Simulation summary

| formula | symmetry | method | r2SCAN electronic dielectric constant | measured |
|---|---|---|---|---|
| monoclinic K₂WO₄ | C2/m | r2SCAN | 2.58 | - |
| monoclinic Ca₂Ta₂O₇ | C2/m | r2SCAN | 3.20 | - |
| hexagonal Ga₄TeSe₃ | P6₃mc | r2SCAN | 7.32 | - |
| ScInSe2 | R-3m | r2SCAN | 10.48 | - |
| monoclinic Cu₂C₆N₅H₄Br | Cc | r2SCAN | 4.36 | - |
| CdAlSbTe | Pmn21 | r2SCAN | 8.83 | - |
| orthorhombic PdSeS | P2₁2₁2₁ | r2SCAN | 13.23 | - |
| monoclinic Zn₂Sn₂Sb₃P | C2 | r2SCAN | 16.37 | - |
| Bi2O2BrCl | P4/nmm | r2SCAN | 5.74 | - |
| rhombohedral MgZrO₃ | R3c | r2SCAN | 4.02 | - |
| orthorhombic Rb₂Sn₃O₇ | Pnma | r2SCAN | 3.54 | - |
| monoclinic HfO₂ | - | r2SCAN | 4.54 | HfO2 (phase not stated): electronic permittivity = 4 (refractive index squared) |
| cubic HfOS | P2₁3 | r2SCAN | 6.52 | - |
| rhombohedral Al₆C₃N₂ | R3̄m | r2SCAN | 6.07 | - |
| orthorhombic HfS₂ | Pnma | r2SCAN | 11.04 | HfS2 (P-3m1): electronic permittivity = 6.2 (in the basal plane) |
| TmVO4 | I41/amd | r2SCAN | 4.02 | - |